Calculated properties

crystal; symmetry; method; cell volume per atom [Å³/atom]; observed
Cs₂RbPbBr₅; Immm; r2SCAN+rVV10; 44; -
RbK₂GdTa₂O₈; P3̄m1; r2SCAN; 18; -
Y₃Pd₃Cu; Imm2; r2SCAN; 21; -
Ni₂RhZn₄; I4/mmm; r2SCAN; 14; -
C₂₈H₂₈N₂NiO₂S₄; P1̄; r2SCAN+rVV10; 10; -
La₂TaRh₃Ge₄; P4̄m2; r2SCAN; 19; -
K₂CaYbP₂; P4̄m2; r2SCAN+rVV10; 30; -
KTl₄F₁₂; Im3̄; r2SCAN; 19; -
Fr₂NaMoCl₆; Fm3̄m; r2SCAN+U+rVV10; 29; -
CeThN3H; P3m1; r2SCAN; 14; -
La₄FeGa₃O₁₂; P1̄; r2SCAN+U; 12; -
Pr4Pd10In21; C2/m; r2SCAN; 22; volume 20.92 Å³/atom (diffraction)